SrCa3Ir2Ag2N2 (Fmmm) was studied in r2SCAN, where its lattice constant a equals 7.538 Å, its lattice constant b equals 10.20 Å, its lattice constant c equals 10.41 Å, its density equals 6.934 g/cm³ and its mean distance to the nearest neighbour equals 2.419 Å. Within HSE06, chalcopyrite ZnSiAs2 (I-42d) (-3.6% biaxial strain in the (110) plane) is found to have a lattice constant a of 5.593 Å, a lattice constant c of 10.53 Å, a density of 4.915 g/cm³, a mean distance to the nearest neighbour of 2.336 Å, a shortest distance from Zn to its first shell of neighbours of 2.404 Å and a longest distance from Zn to its first shell of neighbours of 2.450 Å. Experiment gives unstrained ZnSiAs2 (chalcopyrite, I-42d) a = 5.608, c = 10.89 Å and a density of 4.69 g/cm³ (pycnometric). Within PBEsol, Co2Pt2PdNi (P4mm) (+1.5% biaxial strain in the (001) plane) is found to have a lattice constant a of 2.698 Å, a lattice constant c of 10.69 Å, a density of 14.36 g/cm³, a mean distance to the nearest neighbour of 2.600 Å, a shortest distance from Pd to its first shell of neighbours of 2.590 Å and a longest distance from Pd to its first shell of neighbours of 2.698 Å. Au3TaTe4 (P-42m) (-1% biaxial strain in the (001) plane) was studied in r2SCAN, where its lattice constant a equals 6.104 Å, its lattice constant c equals 6.123 Å, its density equals 9.332 g/cm³, its mean distance to the nearest neighbour equals 2.716 Å, its shortest distance from Ta to its first shell of neighbours equals 2.651 Å and its longest distance from Ta to its first shell of neighbours equals 3.062 Å. Within r2SCAN, Zn2GeSiAs4 (I-42m) is found to have a lattice constant a of 5.566 Å, a lattice constant c of 11.36 Å, a density of 5.014 g/cm³ and a mean distance to the nearest neighbour of 2.408 Å. Within r2SCAN, Pt7Ge (Fm-3m) is found to have a lattice constant a of 7.881 Å, a density of 19.51 g/cm³ and a mean distance to the nearest neighbour of 2.786 Å. Zn4SSePo2 (I-42m) was studied in HSE06, where its lattice constant a equals 5.957 Å, its lattice constant c equals 11.90 Å, its density equals 6.216 g/cm³, its mean distance to the nearest neighbour equals 2.497 Å, its shortest distance from Se to its first shell of neighbours equals 2.535 Å and its longest distance from Se to its first shell of neighbours equals 2.535 Å. Within r2SCAN, Ti2InN (P63/mmc) (-0.8% biaxial strain in the (10-10) plane) is found to have a lattice constant a of 3.080 Å, a lattice constant c of 13.93 Å, a density of 6.565 g/cm³, a mean distance to the nearest neighbour of 2.306 Å, a shortest distance from Ti to its first shell of neighbours of 2.090 Å and a longest distance from Ti to its first shell of neighbours of 2.102 Å. In the lab, unstrained Ti2InN (hexagonal, P63/mmc) shows a = 3.07, c = 13.97 Å and a density of 6.54 g/cm³ (X-ray density). Mn2CoSn (F-43m) (at 10 GPa) was studied in r2SCAN, where its lattice constant a equals 6.066 Å, its density equals 8.556 g/cm³, its mean distance to the nearest neighbour equals 2.627 Å, its shortest distance from Sn to its first shell of neighbours equals 2.627 Å, its longest distance from Sn to its first shell of neighbours equals 2.627 Å and its change in volume equals -6.689 %. In experiments on Mn2CoSn (F-43m) at ambient pressure, a = 6.059 Å (polycrystal, powder XRD). Within r2SCAN, CdSn4Se5 (I4/m) (at 3 GPa) is found to have a lattice constant a of 9.266 Å, a lattice constant c of 5.888 Å, a density of 6.452 g/cm³, a mean distance to the nearest neighbour of 2.862 Å, a shortest distance from Cd to its first shell of neighbours of 2.824 Å and a longest distance from Cd to its first shell of neighbours of 2.944 Å. Within r2SCAN+rVV10, Ga2B2N3As (P3m1) (at 4 GPa) is found to have a lattice constant a of 2.612 Å, a lattice constant c of 15.65 Å, a density of 4.989 g/cm³, a mean distance to the nearest neighbour of 1.865 Å, a shortest distance from As to its first shell of neighbours of 1.915 Å and a longest distance from As to its first shell of neighbours of 1.915 Å. Ba2SrCu3As3 (R32) (under uniaxial strain of +1% in the [11-20] direction) was studied in r2SCAN, where its lattice constant a equals 7.417 Å, its lattice constant c equals 27.38 Å, its density equals 5.903 g/cm³, its mean distance to the nearest neighbour equals 2.751 Å, its shortest distance from As to its first shell of neighbours equals 2.444 Å and its longest distance from As to its first shell of neighbours equals 2.510 Å. Hf2OCl5 (I4/mmm) (-2% biaxial strain parallel to (001)) was studied in r2SCAN, where its lattice constant a equals 6.859 Å, its lattice constant c equals 8.980 Å, its density equals 4.325 g/cm³, its mean distance to the nearest neighbour equals 2.266 Å, its shortest distance from O to its first shell of neighbours equals 1.930 Å and its longest distance from O to its first shell of neighbours equals 1.930 Å. HFeOSe (Pm) (-1% biaxial strain parallel to (010)) was studied in r2SCAN, where its lattice constant a equals 5.853 Å, its lattice constant b equals 3.129 Å, its lattice constant c equals 6.009 Å, its density equals 4.609 g/cm³, its mean distance to the nearest neighbour equals 1.619 Å and its shortest distance from Fe to its first shell of neighbours equals 1.813 Å. Within r2SCAN, Ni5In3 (Cmmm) (+1.6% biaxial strain parallel to (010)) (remark: doubtful) is found to have a lattice constant a of 7.091 Å. Within r2SCAN, SrTaF7 (P21/m) is found to have a lattice constant a of 4.869 Å, a lattice constant b of 7.217 Å, a lattice constant c of 6.721 Å, a density of 5.663 g/cm³, a mean distance to the nearest neighbour of 2.018 Å and a β of the conventional cell of 94.23 °. Experiment gives it a = 4.875, b = 7.196, c = 6.722 Å (cell quoted from ICSD 417254, on the paper's own axes). Within r2SCAN+D3(BJ), HfSnS4 (C2/m) is found to have a lattice constant a of 12.09 Å, a lattice constant b of 3.631 Å, a lattice constant c of 6.365 Å, a density of 5.124 g/cm³, a mean distance to the nearest neighbour of 2.541 Å and a β of the conventional cell of 99.15 °. Within r2SCAN, Ca5MgTe5S (Cm) is found to have a lattice constant a of 7.662 Å, a lattice constant b of 13.15 Å, a lattice constant c of 7.646 Å, a density of 4.112 g/cm³, a mean distance to the nearest neighbour of 2.952 Å and a β of the conventional cell of 110.3 °. NbW2Mo3Co7 (R3m) (-2.4% biaxial strain in the (0001) plane) was studied in r2SCAN, where its lattice constant a equals 4.649 Å, its lattice constant c equals 26.30 Å, its density equals 11.75 g/cm³, its mean distance to the nearest neighbour equals 2.468 Å, its shortest distance from Mo to its first shell of neighbours equals 2.684 Å and its longest distance from Mo to its first shell of neighbours equals 3.008 Å. PtCu3 (P4/nmm) (-1.2% biaxial strain in the (001) plane) was studied in r2SCAN, where its lattice constant a equals 2.691 Å, its lattice constant c equals 13.78 Å, its density equals 12.84 g/cm³, its mean distance to the nearest neighbour equals 2.527 Å, its shortest distance from Pt to its first shell of neighbours equals 2.629 Å and its longest distance from Pt to its first shell of neighbours equals 2.830 Å. NiIr5 (Cmmm) (+1% biaxial strain in the (001) plane) was studied in r2SCAN, where its lattice constant a equals 3.853 Å, its lattice constant b equals 11.56 Å, its lattice constant c equals 3.753 Å, its density equals 20.26 g/cm³, its mean distance to the nearest neighbour equals 2.667 Å and its shortest distance from Ir to its first shell of neighbours equals 2.661 Å. Within r2SCAN, RbAuH2S2 (Pm) is found to have a lattice constant a of 4.685 Å, a lattice constant b of 4.494 Å, a lattice constant c of 6.423 Å, a density of 4.392 g/cm³, a mean distance to the nearest neighbour of 1.805 Å and a β of the conventional cell of 102.9 °. BaNdMn2O5 (P4/mmm) was studied in PBEsol, where its lattice constant a equals 3.898 Å, its lattice constant c equals 7.458 Å, its density equals 6.908 g/cm³ and its mean distance to the nearest neighbour equals 2.110 Å. Ba2IrO4 (I4/mmm) (+2% biaxial strain in the (001) plane) was studied in r2SCAN, where its lattice constant a equals 4.090 Å, its lattice constant c equals 13.20 Å, its density equals 7.987 g/cm³, its mean distance to the nearest neighbour equals 2.217 Å, its shortest distance from Ba to its first shell of neighbours equals 2.647 Å and its longest distance from Ba to its first shell of neighbours equals 2.895 Å. Experimentally, unstrained Ba2IrO4 (K2NiF4-type layered perovskite, tetragonal, I4/mmm) has a = 4.03, c = 13.333 Å. Within r2SCAN, theta-Al2Cu is found to have a lattice constant a of 5.992 Å, a lattice constant c of 4.813 Å, a density of 4.517 g/cm³, a mean distance to the nearest neighbour of 2.505 Å, a shortest distance from Cu to its first shell of neighbours of 2.406 Å and a longest distance from Cu to its first shell of neighbours of 2.554 Å. As measured, it has a = 6.067, c = 4.877 Å (diffraction) and a density of 4.36 g/cm³ (θ). Ni3Pd2Cu (P-3m1) (at 3 GPa) was studied in r2SCAN, where its lattice constant a equals 2.623 Å, its lattice constant c equals 12.42 Å, its density equals 10.15 g/cm³, its mean distance to the nearest neighbour equals 2.544 Å and its mean distance from the Ni site to its 12 nearest neighbours equals 2.594 Å. ZrPd2Cu (I4/mmm) was studied in r2SCAN, where its lattice constant a equals 3.982 Å, its lattice constant c equals 7.835 Å, its density equals 9.826 g/cm³, its mean distance to the nearest neighbour equals 2.793 Å, its shortest distance from Zr to its first shell of neighbours equals 2.793 Å and its longest distance from Zr to its first shell of neighbours equals 2.816 Å. IrSiP (Pmn21) (+1.5% biaxial strain in the (010) plane) was studied in r2SCAN, where its lattice constant a equals 2.910 Å, its lattice constant b equals 5.238 Å, its lattice constant c equals 6.108 Å, its density equals 8.963 g/cm³, its mean distance to the nearest neighbour equals 2.328 Å and its shortest distance from Si to its first shell of neighbours equals 2.303 Å. Within r2SCAN, gamma-Cu3Sn (at 12 GPa) is found to have a lattice constant a of 5.931 Å, a density of 9.851 g/cm³, a mean distance to the nearest neighbour of 2.568 Å, a shortest distance from Sn to its first shell of neighbours of 2.568 Å, a longest distance from Sn to its first shell of neighbours of 2.568 Å and a change in volume of -7.513 %. In the lab, Cu3Sn (orthorhombic Cu3Ti type, Pmmn) at ambient pressure shows a density of 8.9 g/cm³. In the lab, Cu3Sn (γ, cF16, Fm-3m) at ambient pressure shows a = 6.11 Å. Na2Fe2OSe2 (I4/mmm) (spin-parallel state) was studied in PBEsol, where its lattice constant a equals 4.010 Å, its lattice constant c equals 14.68 Å, its density equals 4.667 g/cm³ and its mean distance to the nearest neighbour equals 2.350 Å. In the lab, Na2Fe2OSe2 (I4/mmm) shows a = 4.107, c = 14.641 Å (300 K, powder X-ray diffraction). Within PBEsol, Zr5Fe (C2/m) is found to have a lattice constant a of 10.69 Å, a lattice constant b of 3.254 Å, a lattice constant c of 7.310 Å, a density of 7.078 g/cm³, a mean distance to the nearest neighbour of 2.765 Å and a β of the conventional cell of 109.2 °. C32H22CuN8O4S4 (P1) was studied in rVV10, where its lattice constant a equals 6.772 Å, its lattice constant b equals 10.43 Å, its lattice constant c equals 11.85 Å, its density equals 1.634 g/cm³, its mean distance to the nearest neighbour equals 1.208 Å and its shortest distance from S to its first shell of neighbours equals 1.739 Å. When C32H22CuN8O4S4 (P1) is measured, a = 6.966, b = 10.574, c = 12.026 Å (single crystal, 293 K, single-crystal X-ray diffraction, on the paper's own axes).